Simulation summary

When ice VIII (H2O) (No. 141) (+5.4% shear, axes [110] and [001]) is calculated with PBE+D3(BJ), the calculated energy gap is 5.37 eV. When unstrained H2O (ice, P63/mmc) is measured, the optical gap is 7.4 eV (ultraviolet absorption edge). When ScAs (F-43m) is calculated with PBEsol, the volume per atom is 27.6 Å³ per atom. In the lab, ScAs (Fm-3m) shows a volume of 20.39 Å³/atom (diffraction). We ran vdW-DF-cx on Ga3In2P2As3 (No. 44) (remark: doubtful: it includes the strain energy of another functional's geometry) and found that its formation energy from the elements is -0.26 eV atom⁻¹. When InScZnO4 (R3m) (-1.5% uniaxial strain along [1-100]) is calculated with PBEsol, the effective mass of electrons is 0.26 m_e. We ran PET-OMat-S (machine-learned potential) on ScB2N3 (No. 156) and found that its volume per atom is 8.5 Å³ per atom. We ran GFN1-xTB (tight binding) on GaB5As6 (Pmm2) (-1% uniaxial strain along [001]) and found that its volume per atom is 14.5 Å³ per atom. We ran PET-OMAD-S (machine-learned potential) on InAgCs2Br3Cl3 (No. 65) and found that its bulk modulus is 23 GPa. When Pt2CoMn (No. 47) is calculated with PET-OMat-S (machine-learned potential), the formation energy from the elements is -0.23 eV atom⁻¹. We ran PBE on GeSc2SeTe3 (Imm2) (+3% biaxial strain in the (100) plane) and found that its calculated minimum direct band gap is 0.594 eV. When VTl3Ca2O6 (No. 70) is calculated with PBE+U, the formation energy from the elements is -2.08 eV atom⁻¹. When NbTaCN (No. 123) is calculated with PBEsol, the volume per atom is 10.7 Å³ per atom. When PbCl2-type BaI2 is calculated with PBE0@PBE, the calculated minimum direct band gap is 4.937 eV.